Simulation summary

Mg7La [P4/mmm], neutral Mg vacancy defect (site 2 of 4), 64-atom supercell at +2% (001) epitaxial strain
functional: DFT-r2SCAN
density of states within about 0.4 eV of the Fermi level: 0.510 states/eV per atom

stishovite (silicon(IV) oxide) [P4_2/mnm], (100)-oriented surface, 10.6-Å-thick slab
functional: HSE06@PBE
theoretical smallest direct gap: 6.519 eV
expt.: bulk SiO2 (P42/mnm): optical gap 8.75 eV (single crystal, 290 K, optical absorption threshold)